First-principles data

1. sphalerite-type CdSe: DFT-r2SCAN K0 52 GPa [measured: CdSe (P63mc): bulk modulus 53.4 GPa]
2. InGeAsS [P6₃mc]: r2SCAN+rVV10 K0 33 GPa
3. CsTlZrTe₂Se [P2₁/c]: DFT-r2SCAN K0 12 GPa
4. PtGeSe [P2₁3]: r2SCAN+rVV10 K0 141 GPa
5. Sc₂(CN₂)₃ [R3̄c]: r2SCAN+rVV10 K0 87 GPa
6. KFe₂Te₂ [Cmmm]: DFT-r2SCAN K0 31 GPa
7. ordered Sn₀.₅Ge₀.₅Te [R3m]: r2SCAN+rVV10 K0 26 GPa
8. ScHS [P4₂mc]: DFT-r2SCAN K0 112 GPa